Calculated properties

monazite-type CrLaO₄; r²SCAN; largest local moment 0.75 Bohr magnetons; volume magnetization μ0M 0.14 T; energy of the lowest non-ferromagnetic order relative to the ferromagnetic state 2 meV per magnetic atom
orthorhombic perovskite VNaF₃; r²SCAN+rVV10; largest local moment 2.24 Bohr magnetons; volume magnetization μ0M 0.00 T; energy of the lowest non-ferromagnetic order relative to the ferromagnetic state -6 meV per magnetic atom
BaCrF6 (space group R-3m); GGA-PBE; largest local moment 1.58 Bohr magnetons; volume magnetization μ0M 0.20 T; abs((N_↑ − N_↓)/(N_↑ + N_↓)) at EF 100 %; energy of the lowest non-ferromagnetic order relative to the ferromagnetic state 1 meV per magnetic atom
CeMnSi2 (space group Cmcm); r²SCAN; largest local moment 3.41 Bohr magnetons; volume magnetization μ0M 0.00 T; abs((N_↑ − N_↓)/(N_↑ + N_↓)) at EF 0.0 %; energy of the lowest non-ferromagnetic order relative to the ferromagnetic state -71 meV per magnetic atom; vs measured: ordered moment = 2.24 μB (TbFeSi2 type, for Mn, neutron diffraction), net moment = 0.5 μB/atom (extrapolated to infinite field, at 4.2 K, by magnetic measurements, on a polycrystal)
GdBaRbH₆ (space group P-6); r²SCAN; largest local moment 6.85 Bohr magnetons; volume magnetization μ0M 0.00 T; energy of the lowest non-ferromagnetic order relative to the ferromagnetic state -3 meV per magnetic atom
Na2GdI5 (space group C2/m); r²SCAN+rVV10; largest local moment 7.00 Bohr magnetons; volume magnetization μ0M 0.00 T; energy of the lowest non-ferromagnetic order relative to the ferromagnetic state -1 meV per magnetic atom
TcMnO₃ (space group Pnma); r²SCAN+U+rVV10; largest local moment 4.16 Bohr magnetons; volume magnetization μ0M 0.00 T; energy of the lowest non-ferromagnetic order relative to the ferromagnetic state -159 meV per magnetic atom
RuFeSr₃O₇ (space group I4mm); r²SCAN+U; largest local moment 3.83 Bohr magnetons; volume magnetization μ0M 0.00 T; abs((N_↑ − N_↓)/(N_↑ + N_↓)) at EF 0.0 %; energy of the lowest non-ferromagnetic order relative to the ferromagnetic state -22 meV per magnetic atom
Ba2RuO3(BO3) (space group R-3m); r²SCAN (remark: the magnetic order is undecided); largest local moment 1.31 Bohr magnetons; volume magnetization μ0M 0.00 T
TlVCl3 (space group P63/mmc); GGA-PBE; largest local moment 2.24 Bohr magnetons; volume magnetization μ0M 0.00 T; energy of the lowest non-ferromagnetic order relative to the ferromagnetic state -200 meV per magnetic atom
Co₄Nb₃B₇ (space group Cmcm); r²SCAN (remark: the magnetic order is undecided); largest local moment 0.45 Bohr magnetons; volume magnetization μ0M 0.12 T; abs((N_↑ − N_↓)/(N_↑ + N_↓)) at EF 6 %; energy of the lowest non-ferromagnetic order relative to the ferromagnetic state 0.0 meV per magnetic atom
FeGd₂I₂ (space group P-3m1); r²SCAN+rVV10 (remark: the magnetic order is undecided); largest local moment 7.35 Bohr magnetons; volume magnetization μ0M 0.00 T; abs((N_↑ − N_↓)/(N_↑ + N_↓)) at EF 0.0 %; energy of the lowest non-ferromagnetic order relative to the ferromagnetic state -225 meV per magnetic atom
V₃Li₅O₈ (space group F222); r²SCAN; largest local moment 1.11 Bohr magnetons; volume magnetization μ0M 0.17 T; energy of the lowest non-ferromagnetic order relative to the ferromagnetic state -16 meV per magnetic atom
IrCu₃Ac₄O₁₂ (space group C2/m); r²SCAN; largest local moment 0.68 Bohr magnetons
Fe₅Ca₂O₁₀ (space group C2/m); r²SCAN+U+rVV10 (remark: the magnetic order is undecided); largest local moment 3.97 Bohr magnetons; volume magnetization μ0M 0.00 T; energy of the lowest non-ferromagnetic order relative to the ferromagnetic state -17 meV per magnetic atom
MoCuSe₂ (space group Cm); r²SCAN; largest local moment 0.83 Bohr magnetons; volume magnetization μ0M 0.00 T